Calculated properties

Au2InPd7Sn2 (space group Cm), at 10 GPa; r2SCAN; lattice parameter a: 5.844 angstrom; b-axis lattice constant: 8.998 angstrom; c-axis lattice parameter: 7.344 angstrom; density: 13.08 g cm⁻³; average nearest-neighbor distance ⟨dNN⟩: 2.728 angstrom; minimum distance from In to its nearest neighbors: 2.701 angstrom
Pt2Co5Cu (space group Cmmm); PBEsol; magnetic moment: 1.13 μB/atom
Rh4Ni3 (space group Cm), 5 GPa; r2SCAN; magnetic moment: 0.60 μB/atom
Ti3TaC2N2 (space group R-3m); PBEsol; lattice parameter a: 3.040 angstrom; c-axis lattice parameter: 29.69 angstrom; density: 7.894 g cm⁻³; average nearest-neighbor distance ⟨dNN⟩: 2.136 angstrom; minimum distance from Ta to its nearest neighbors: 2.190 angstrom; distance from Ta to its farthest first-shell neighbor: 2.190 angstrom
CuInBr4 (space group C2/m), +2.4% equibiaxial strain in (100); LDA; calculated direct band gap: 0.354 eV
Au2N2C2SO (space group Pm); TASK; harmonic mean of the directional hole effective masses: 1.012 m_e
InAl3As2P2 (space group P3m1), -0.5% uniaxial strain along [11-20]; r2SCAN; harmonic mean of the directional hole effective masses: 0.343 m_e; energy difference ΔE with respect to the unstrained lattice: 0.211 meV atom⁻¹; tension-positive uniaxial stress: -0.583 GPa
La6MoO12 (space group R-3); r2SCAN (remark: doubtful); electron band mass: 5.52 m_e
HfNb3N2 (space group P4mm); r2SCAN; formation energy: -1.02 eV atom⁻¹
TaSn3SSe7 (space group P3m1); rVV10; compression modulus: 36 GPa
skippenite (Bi2Se2Te) (space group R-3m), uniaxial [0001] strain of +3.6%; rev-vdW-DF2; calculated VBM–CBM gap: 0.67 eV; vs expt.: unstrained Bi2Se2Te (alloy, R-3m): band gap = 0.25 eV (ARPES at 10-80 K)
Rh5Ni4 (space group C2/m); PET-OMat-S (machine-learned potential); compression modulus: 213 GPa
Gd4PtHg2Ga (space group Pmmm), uniaxial [010] strain of -0.75%; SevenNet-l3i5 (machine-learned potential) (remark: without LO-TO splitting); top zone-centre optical mode: 129 cm^-1
BaSrScBiO6 (space group R3); DD-r2SCANH; calculated VBM–CBM gap: 4.41 eV
Mg2RuGa (space group P6_3/mmc); PET-OMAD-S (machine-learned potential); V/N: 17.3 Å³ per atom
InSnCu2 (space group P-3m1), P-3m1-type order, 50% pairs of dissimilar atoms; PBEsol; calculated VBM–CBM gap: 0.00 eV
CoNi2Si6 (space group I4/mmm); PBEsol; formation energy: -0.53 eV atom⁻¹
Cu2ZnGa2S5 (space group Cm), +1.2% biaxial strain in the (010) plane; r2SCAN; electron band mass: 0.17 m_e
iron monoaluminide (space group Pnma); PBEsol+SOC; electronic density of states near the Fermi level (within about 0.4 eV): 0.782 states/eV per atom; largest on-site spin moment: 1.886 Bohr magnetons; magnitude of the largest atomic orbital magnetic moment: 0.056 Bohr magnetons; vs expt.: FeAl (Pm-3m): ordered moment = 0 μB (for Fe)
CsBe4P3 (space group P4/mmm); PBEsol; calculated VBM–CBM gap: 0.68 eV
Co6Cu (space group C2/m); SOGGA11; magnetic moment: 1.37 μB/atom
silicon(IV) fluoride (space group C2/c); HSE06+D3; calculated VBM–CBM gap: 10.26 eV
CuBiSeTe (space group R-3m); LDA (remark: doubtful: the gap is so narrow that the bands may be inverted); electron band mass: 0.08 m_e
IrAlO4 (space group Pmmm), Pmmm-type order, 0% pairs of dissimilar atoms; HSE06 (remark: doubtful: it includes the strain energy of another functional's geometry); energy relative to the ordered I41md structure: 120.9 meV atom⁻¹